Calculated properties

Formula & Symmetry & lab value & Theory & Calculated direct band gap [eV] \\
\hline
trigonal zinc bromide (ZnBr2) & P-3m1, No. 164 & - & DD-r²SCANH & 5.823 \\
rhombohedral strontium titanate (SrTiO3) & R-3, No. 148 & SrTiO3 (cubic perovskite, Pm-3m): smallest direct gap = 3.77 eV (single crystal, 300 K, spectroscopic ellipsometry) & DFT (r2SCAN) & 4.145 \\